DFT results

1. NbWCo6 (P-6m2), +2.4% biaxial strain in the (0001) plane, other dimensions held: PBE DOS near EF (about ±0.2 eV) 1.000 states/eV per atom
2. wurtzite magnesium selenide: MACE-MPA-0 (machine-learned potential) incompressibility 48 GPa; vs experiment: MgSe (Fm-3m): bulk modulus = 62.8 GPa (powder, energy-dispersive X-ray diffraction under pressure)
3. hexagonal CsO9W3 (P6/mmm), [0001] axis strained uniaxially by +1%: SevenNet-l3i5 (machine-learned potential) energy difference ΔE with respect to the unstrained lattice 2.066 meV/atom, uniaxial stress (tension positive) 4.431 GPa
4. cubic Ba2O6PbSn (Fm-3m), biaxially strained by -1.6% in the (110) plane: PBEsol volume 14.5 Å3/atom
5. rhombohedral MnO3Zr (R-3): PBE (remark: doubtful) harmonic mean of the directional hole effective masses 3.584 m0
6. rhombohedral AlInO3 (R32), [1-100] axis strained uniaxially by +1.5%: PET-MAD-S 1.6 (machine-learned potential) energy difference ΔE with respect to the unstrained lattice 1.974 meV/atom, uniaxial stress (tension positive) 4.001 GPa
7. rhombohedral ordered NaCl0.8Br0.2 (R-3m), biaxially strained by -1.5% in the (0001) plane: optB88-vdW calculated band-gap energy 4.19 eV
8. defect chalcopyrite cadmium gallium selenide, biaxially strained by +1.5% in the (110) plane: PBE CBM effective mass 0.14 m0; vs experiment: unstrained CdGa2Se4 (I-4): electron mass = 0.14 m_e (single crystal, 13 K, analysis of measured exciton spectra)
9. VMoS2Se2 (P-6m2): PBE net magnetization 0.14 μ_B/atom
10. tetragonal As3RbZn4 (P4/mmm), under biaxial strain of +1.5% in the (001) plane, other dimensions fixed: PBE average nearest-neighbor distance ⟨dNN⟩ 2.710 Å, minimum first-shell coordination distance d_min of Zn 2.537 Å, longest Zn bond length in the first coordination shell 2.688 Å
11. monoclinic As2GaI2V (Cm): vdW-DF-cx DOS near EF (about ±0.2 eV) 0.467 states/eV per atom, spin polarization near EF 32.32 %, maximum atom-resolved spin moment 0.756 μB
12. SnSe (tin(II) selenide), 2D slab, under an in-plane biaxial strain of +0.75%: LDA electron affinity (EA) 3.79 eV